| formula | symmetry | case | theory | calculated minimum vertical band gap [eV] | lab value |
|---|---|---|---|---|---|
| CdZn2Te3 | P3m1 | at 1.5 GPa | r²SCANh | 2.014 | - |
| Al2Cd2S2Se3 | P-3m1 | constrained to the Mg2Al2S2Se3 lattice | r2SCAN meta-GGA | 1.480 | - |
| Ba2YAu5S6 | C2/m | - | HSE06 hybrid DFT | 1.745 | - |
| Pt2SSe | Fmmm | uniaxial ε_[100] = -2.25%, ε⊥ = 0 | DD-r²SCANH | 1.013 | - |
| BaBiClO2 | I4mm | - | TASK | 3.431 | BaBiClO2 (Cmcm): band gap = 3.71 eV (powder, UV-vis diffuse reflectance) |
| Sr3As2 (strontium arsenide) | P-3m1 | - | M08-HX | 3.169 | - |
| Mg3BN3 (magnesium boron nitride) | P6_3/mmc | under biaxial strain of -0.5% in the (11-20) plane | RS-DDH | 3.177 | - |
| In3GaSe4 | Cmcm | on the lattice of In3GaTe4 | HSE06 hybrid DFT | 1.497 | - |
| ScMoN3 | Ama2 | - | M06-2X | 5.041 | - |
| S4SnTi | P3m1 | under biaxial strain of -3% in the (0001) plane | HSE06+D3(BJ) | 1.263 | - |
| smithsonite (ZnCO3) | R-3c | at 1.5 GPa | HSE06 hybrid DFT | 6.848 | - |
| AlAuS2 | C2/c | under biaxial strain of -0.75% in the (001) plane | evGW0@PBEsol | 1.873 | - |